How well do first-principles methods describe Ba2CaWO6 (I4/m)?

Highest zone-center phonon (calculated without LO-TO splitting): calculated: PET-OMAD-S (machine-learned potential) 805.5 cm⁻¹; PBEsol 814.5 cm⁻¹; PBE 788.3 cm⁻¹; LDA 834.1 cm⁻¹; r2SCAN 829 cm⁻¹ | measured: 834 cm⁻¹ (powder, Raman)
Lattice constant a: calculated: LDA 5.829 Å; PBE 5.97 Å; r2SCAN 5.937 Å; PBEsol 5.886 Å | measured: 5.936 Å (powder X-ray diffraction); 5.93 Å (diffraction); 5.937 Å (diffraction)